* Zr5TiC6 (C2/m), (100) surface, 6.9 Å film: DFT-r2SCAN work function φ 3.6 eV
* CuP4, film, in (010) orientation,, about 7 Å thick, with As for the outermost P: DFT (LDA) work function φ 4.8 eV
* AuCuIn(001) (I4/mmm), 20.4 Å film: DFT-PBEsol work function φ 4.3 eV
* Pt(110) (Fm-3m), 9.7 Å film: DFT-PBEsol work function φ 5.3 eV [lab value: work function 5.53 eV (single crystal, (110) face, from a critical review of measurements)]